TiRhCoAl (space group P4mm), (110) surface, 4.2 Å film by PBEsol -> work function 4.65 eV
In3PAsSb (space group Imm2), (010) surface, 8.7 Å film by PBEsol -> electron affinity 4.06 eV
monoclinic ScSi₂NbTe₈ (space group Cm, No. 8), neutral Si monovacancy (V_Si) (next to 1 Nb and 3 Te), supercell size: 36 atoms by PBEsol -> mean outward shift of the defect site's first shell of neighbours 0.023 Å, largest shift of a host atom 0.186 Å
HfZrTi2O8 (space group P2) by PBE -> mean distance from Hf to its 6 nearest neighbours 2.076 Å, mean distance from Zr to its 6 nearest neighbours 2.094 Å
NiGaS2BrCl, sheet by r2SCAN -> magnetic moment 0.03 μB per atom
rhombohedral GaScZnO₄ (space group R3m, No. 160), neutral Ga monovacancy (V_Ga), supercell size: 28 atoms by PBEsol -> mean outward shift of the defect site's first shell of neighbours 0.218 Å, largest shift of a host atom 0.822 Å
LaYCo2O6 (space group R32) by LDA (remark: doubtful: the cell and its end members may not have kept one structure) -> energy of mixing from LaCoO3 and YCoO3 in the R-3c structure 16.34 meV/atom
O'3-NiNaO₂(100) (space group C2/m, No. 12), 10.0 Å thick by r2SCAN -> surface energy 1.27 J/m²
cubic RuTiBa₂O₆ (space group Fm-3m, No. 225), Ti-site Ta (Ta_Ti), on 1 of 4 sublattice sites by r2SCAN -> substitution energy -0.14 eV
rhombohedral AlNi (space group R-3m, No. 166) by SevenNet-l3i5 (machine-learned potential) -> formation energy -0.44 eV per atom; vs lab value: AlNi (Pm-3m): formation enthalpy -118 kJ/mol, or -0.609 eV/atom (ordered)
Ag3SnP7 (space group P21/m), (010) surface, 5.5 Å film by LDA (remark: doubtful: it includes the strain energy of another functional's geometry) -> surface energy 0.93 J/m²
orthorhombic Ti₃W₃ZrHfSi₈ (space group Pmm2, No. 25) by PET-MAD-S 1.6 (machine-learned potential) (remark: doubtful: it relaxed to a cell whose proportions differ from the given one's by over 8%) -> highest zone-centre vibration of the computed cell 420.0 cm⁻¹
trigonal Ga₂PSb(11-20) (space group P3m1, No. 156), 6.1 Å thick by PBE -> calculated smallest direct gap 0.832 eV
tetragonal TiSrO₃ (space group I4/mcm, No. 140) by r2SCAN -> formation energy -3.48 eV per atom; vs lab value: TiSrO3 (cubic, Pm-3m): formation enthalpy -1670.7 kJ/mol (298 K)
hexagonal Ge₃P₄ (space group P6₃/m, No. 176) by PBE -> volume 24.2 Å³ per atom
HfW2ZrSi4 (space group Pm) by LDA -> density of states within about 0.4 eV of the Fermi level 0.509 states/eV per atom
tetragonal HfN (space group I4/mmm, No. 139), neutral O interstitial (Oᵢ), +0.75% biaxial (001) strain, 32-atom supercell, N-rich conditions by r2SCAN -> formation energy -1.07 eV
rutile VO2 (space group P42/mnm), (100) surface, 11.3 Å film by RPBE (remark: doubtful: it includes the strain energy of another functional's geometry) -> surface energy 0.12 J/m²
monoclinic CoFe₃Al (space group Cm, No. 8) by EAM (force field) -> volume 12.2 Å³ per atom
TaRuO4 (space group Cmmm), (100) surface, 6.4 Å film by LDA -> work function 5.14 eV
zinc-blende AlAs(110), 4.1 Å thick by PBEsol+D3 -> surface energy 0.84 J/m²
rhombohedral Hg₂AsI (space group R3m, No. 160) by PBEsol -> lowest optical phonon at the zone centre (negative if imaginary) 17.19 cm⁻¹
YScIn2N4 (space group R-3m), (11-20) surface, 6.7 Å film by LDA (remark: doubtful: it includes the strain energy of another functional's geometry) -> surface energy 2.11 J/m²
WMoS2Se2 (space group Pm), sheet, 2 layers by PBE+D3(BJ) -> calculated band gap 1.14 eV; vs lab value: WMoS2Se2 (alloy, P63/mmc): optical gap 1.74 eV (nanostructure, UV-Vis absorbance)
Cs2SnI6 (space group Fm-3m), (111) surface, 13.9 Å film by r2SCAN -> ionization energy 6.00 eV; vs lab value: Cs2SnI6 (Fm-3m): ionisation energy 5.94 eV (powder, 300 K, UPS)
CdPdO2 (space group Pmna) by PBE (remark: doubtful) -> hole mass (harmonic mean over directions) 1.185 m_e
orthorhombic NiFeF₄ (space group Cmmm, No. 65) by PBEsol -> magnetic moment 1.00 μB per atom
trigonal Nb₄CNS₂(11-20) (space group P-3m1, No. 164), 6.6 Å thick by MACE-MPA-0 (machine-learned potential) -> surface energy 1.44 J/m²
monoclinic GaIn₅AsP₂Sb₃ (space group Pm, No. 6) by PBE+D4 (remark: doubtful: it includes the strain energy of another functional's geometry) -> formation energy -0.06 eV per atom
monoclinic Ti₃CN₂(100) (space group C2/m, No. 12), 13.5 Å thick by LDA -> density of states within about 0.2 eV of the Fermi level 0.357 states/eV per atom
orthorhombic WVN₂ (space group Imm2, No. 44), neutral W monovacancy (v_W), supercell size: 32 atoms by optB86b-vdW -> density of states within about 0.4 eV of the Fermi level 0.317 states/eV per atom
SiO2 (space group Pna21), (010) surface, 14.3 Å film by PBE -> surface energy 1.89 J/m²; vs lab value: SiO2 (phase not stated): mean surface energy 0.287 J/m²